| formula | space group | case | method | volume [Å³/atom] | measured |
|---|---|---|---|---|---|
| Zr3SiO | Cmcm | - | DFT (PBEsol) | 16.1 | - |
| calcium selenite | P2₁/c | +0.75% (010) biaxial strain | MACE-MPA-0 (machine-learned potential) | 15.2 | - |
| MoMn₂N | P6̄m2 | - | PET-OMat-S (machine-learned potential) | 10.5 | - |
| magnesium telluride | P4₂/mnm | -0.5% axial strain in the [100] direction | r²SCAN+SOC | 35.2 | unstrained MgTe (P63mc): volume = 33.00 Å³/atom (diffraction) |